DFT-PBE run on YFe7Co3 (R-3c) finished: highest spin magnetic moment among all atomic sites = 2.640 Bohr magnetons
DFT (r2SCAN) run on NaGdO2 (I41/amd) finished: highest spin magnetic moment among all atomic sites = 6.863 Bohr magnetons
DFT (r2SCAN) run on Li5MnO4 (Aea2) finished: highest spin magnetic moment among all atomic sites = 3.570 Bohr magnetons
DFT-PBE run on murashkoite (FeP) finished: highest spin magnetic moment among all atomic sites = 0.629 Bohr magnetons; vs lab value: ordered moment 0.4 μB (orthorhombic MnP-type, for Fe, neutron powder diffraction)
PBE+U run on Fe2GaO4 (Imma) finished: highest spin magnetic moment among all atomic sites = 4.210 Bohr magnetons
hybrid DFT (HSE06) run on Nb4VN5 (I4/mmm), (100) plane strained biaxially by +3% finished: highest spin magnetic moment among all atomic sites = 1.592 Bohr magnetons
DFT-PBE run on La2FeAlO6 (R-3), (0001) plane strained biaxially by +1.5% (remark: not the ground state) finished: highest spin magnetic moment among all atomic sites = 3.794 Bohr magnetons, strain energy per atom = 5.774 meV atom⁻¹, mean in-plane stress (negative in compression) = 5.137 GPa
DFT (r2SCAN) run on KNiF3 (P4/mmm), at 1.5 GPa finished: highest spin magnetic moment among all atomic sites = 1.763 Bohr magnetons; vs lab value: KNiF3 (perovskite, Pm-3m) at ambient pressure: ordered moment 1.9 μB (for Ni, neutron diffraction)